Formula	Symmetry	System	Method	Remark	Result	measured
Mg2Ta2O7	C2/m	-	hybrid DFT (HSE06)	-	calculated energy band gap 5.6 eV	-
Cu2Fe2Ge4O13	P21/m	-	Boltzmann equation in r2SCAN+U	without scattering by spins	lattice thermal conductivity anisotropy κ_max/κ_min at room temperature (r2SCAN+U, BTE) 1.39; minimum over directions of the lattice thermal conductivity κl at room temperature from Boltzmann transport using r2SCAN with a Hubbard U correction 2.85 W/m·K; κl,avg at room temperature from r²SCAN+U 3.24 W/m·K	-
CuIn2PSe2	I-4m2	-	r2SCAN with independent particles and HSE06's gap, at long wavelengths	-	IPA birefringence Δn(0) in the static limit 0.095; static refractive index in the independent-particle approximation 2.95	-
Ge2TeS2	Cc	-	Boltzmann equation in r2SCAN+rVV10	-	wave-like tunneling fraction of the lattice thermal conductivity at room temperature from the Boltzmann transport equation with r2SCAN 13.36 %; ratio of maximum to minimum directional lattice thermal conductivity at room temperature from the Boltzmann transport equation with the r2SCAN functional 1.33; lattice thermal conductivity along the least conductive direction at room temperature (BTE, r2SCAN) 0.60 W/m·K; mean ratio of phonon line width to phonon frequency at room temperature (DFT-BTE, r2SCAN) 3.00 %; κl,avg (300 K, phonon BTE, r2SCAN) 0.73 W/m·K	-
Γ phase (Fe4Zn9)	-	-	DFT (r2SCAN)	-	mean atomic volume 14 A^3/atom	-
Ho3Pt7Ge4	C2/m	-	DFT (r2SCAN)	-	mean atomic volume 18 A^3/atom	-
ScWN3	R3c	-	r2SCAN, averaged at 300 K, over all directions	-	average hole effective mass 1.79 m_0	-
ordered PbSe0.5S0.5	R-3m	temperature: 900, bands: hse06, doping: 19	Boltzmann transport at a constant relaxation time (r2SCAN's bands fitted to HSE06's, with spin-orbit coupling)	-	n-type Seebeck coefficient S (10¹⁹ cm⁻³, 900 K, CRTA) -202 μV K⁻¹; conductivity mass of electrons (n = 10¹⁹ cm⁻³, T = 900 K) 0.15 m_0; n-type complexity factor Nv*K* at 900 K and n = 10¹⁹ cm⁻³ 3.0; maximum n-type power factor at 900 K (τ = 10 fs) 36.1 μW/(cm K²); peak thermoelectric power factor (PF) for electrons along the most favorable axis at 900 K with a constant relaxation time of 10 fs 36.3 μW/(cm K²); peak σS² along the most favorable axis relative to σS² along the least favorable axis at equal n-type doping (900 K) 1.0	-
lutetium aluminum garnet (Lu3Al5O12)	-	-	r2SCAN0	without LO-TO splitting	highest Γ-point phonon frequency 909 cm⁻¹	Lu3Al5O12 (Ia-3d): highest zone-centre phonon 864 cm⁻¹ (polycrystal, doped, 295 K, Raman scattering)
LiGdS2	R-3m	-	hybrid DFT (HSE06)	with a line 79% as strong at 212 cm⁻¹	position of the strongest Raman peak (HSE06) 278 cm⁻¹	-
Zr4Zn2O	P4/mmm	-	DFT (r2SCAN)	-	logarithmic average phonon frequency ω_log in r2SCAN 12.8 meV; intrinsic London penetration depth calculated with r²SCAN 72 nm; intrinsic coherence length ξ0 from r²SCAN 749 nm; electron–phonon coupling constant times mean square phonon energy in r2SCAN 160 meV²; depairing critical current density in the clean limit 2.62 MA/cm²	-
Os	P63/mmc	(10-10) surface	DFT (r2SCAN)	-	electron work function 5.1 eV	work function 5.34 eV (single crystal, (10-10) face)